{"formula": "SnSiO4", "sg": "I41md", "case": "+1% uniaxial strain along [001]", "xc": "PBE0", "calculated band gap [eV]": 4.56}
{"formula": "TiSi2O6", "sg": "C222", "xc": "PBE", "calculated band gap [eV]": 4.04}
{"formula": "Pd3Bi2S2", "sg": "R-3m, no. 166", "xc": "PBEsol", "calculated band gap [eV]": 0.00}
{"formula": "ordered LiTa0.5Nb0.5O3", "sg": "R3, no. 146", "case": "(0001) biaxial strain, ε = +1.5%", "xc": "HSE06@PBE", "calculated band gap [eV]": 5.40}
{"formula": "rutile titanium dioxide", "xc": "HSEsol", "calculated band gap [eV]": 3.27, "expt.": "band gap = 3.0 eV (rutile)"}
{"formula": "B20 ruthenium monosilicide", "xc": "LDA", "calculated band gap [eV]": 0.23, "expt.": "band gap = 0.26 eV (electrical transport)"}
{"formula": "AlB5As6", "sg": "Amm2", "xc": "rev-vdW-DF2", "calculated band gap [eV]": 0.00}
{"formula": "Al2TeSe", "case": "sheet", "xc": "PBEsol+D3(BJ)", "calculated band gap [eV]": 1.80}